First-principles data

DFT (PBEsol) predicts that the rhombohedral AlInPSb (11-20) surface [R3m, #160] (4.3 Å thick film) has an E_vac − E_CBM of 3.7 eV.
r2SCAN meta-GGA gives a 2D sheet of NbS2Se4Te2W3 a WF of 5.4 eV.
DFT-LDA gives orthorhombic Al2O5Sn [Cmcm, #63] a cell volume per atom of 11 Å³ per atom.
rVV10 predicts that a substitutional Ta impurity at the Hf site (TaHf) (site 1 of 2) in trigonal ordered Hf0.75Zr0.25S2 [P-3m1, #164] (1/9 substitution) (remark: doubtful: the moment doesn't fit the electron count, so bands are partly filled on this k-mesh) has a net spin magnetisation per cell of 0.607 μB and a maximum local spin moment of 0.178 μB.
DFT-LDA gives the (110) surface of NiAg2Al3 [P4/mmm] (8.4 Å film) a D(E) averaged from about 0.2 eV below to about 0.2 eV above EF of 0.371 states/eV per atom.
DFT (PBEsol) predicts that the (001) surface of Mn2CoO3 [Immm] (8.9 Å film) has a WF of 3.8 eV.
DFT (PBE) gives Bi substituting for W in WMoSe4 [P-6m2] (under +2.4% of biaxial strain in the (0001) plane, 1 in 4) a calculated widest gap in the density of states around EF of 0.203 eV and a calculated E_gap (HOMO-LUMO) of 0.000 eV. Experiment gives Mo0.5W0.5Se2 (monolayer, P63/mmc) an optical gap of 1.65 eV (monolayer, 12 K, photoluminescence).
DFT (PBEsol) gives a substitutional vanadium impurity at the Si site (site 2 of 2) in trigonal C2SiTi [P3m1, #156] (ε_biaxial = +2%, strain plane (0001) in the ordered-cell basis, V doping level 12.5%) a lattice parameter a of 3.242 Å, a c-axis lattice parameter of 10.37 Å, a ⟨d⟩ from the doped site to its 4 NNs of 1.963 Å and a relative change in mean atomic volume of -0.611 %.
DFT (PBE) gives trigonal Mg4N8Si3Sn [P3m1, #156] a C44 of 58.71 GPa, a highest phonon frequency at q = 0 for the cell used in the calculation of 987.9 cm⁻¹, an excess enthalpy over a mechanical mixture of P3m1 MgSiN2 and P3m1 MgSnN2 of -3.049 meV atom⁻¹, a Hill-averaged Poisson ratio of 0.277, a polycrystalline longitudinal elastic wave velocity vl of 8.030 km s⁻¹ and a speed of sound (shear waves, polycrystal) of 4.459 km s⁻¹.
DFT (PBEsol) gives the O3-NaO2Sc (11-20) surface (7.9 Å thick film) an E_surf of 1.6 J m⁻².
DFT (PBE) gives a neutral missing F atom (VF) (next to 2 Mn and 1 Zn) in orthorhombic F4MnZn [Cmmm, #65] (simulation box of 24 atoms) an avg. 1NN radial relaxation around the defect (+ outward, − inward) of -0.386 Å and a greatest distance moved by any host atom of 0.866 Å.
PET-OMat-S+D3(BJ) (machine-learned potential) gives monoclinic HfS8Sn2Zr [Pm, #6] a cell volume per atom of 22 Å³ per atom.
TPSS gives the (110) surface of Pb2SSe [P4/mmm] (9.0 Å film) a calculated minimum direct energy gap of 0.706 eV. When bulk PbS0.5Se0.5 (alloy, Fm-3m) is measured, the band gap is 0.33 eV (300 K).
DFT (PBEsol) gives the monoclinic ordered Mg0.25Zn0.75O (010) surface [Cm, #8] (8.1 Å thick film) an E_surf of 1.2 J m⁻².
PET-MAD-S 1.6 (machine-learned potential) gives orthorhombic ordered ZnSe0.6Te0.4 [Imm2, #44] a compression modulus of 54 GPa.
DFT-LDA predicts that the (110) surface of zinc-blende AlAs [F-43m] (6.1 Å film) (remark: doubtful: it includes the strain energy of another functional's geometry) has an E_surf of 0.9 J m⁻².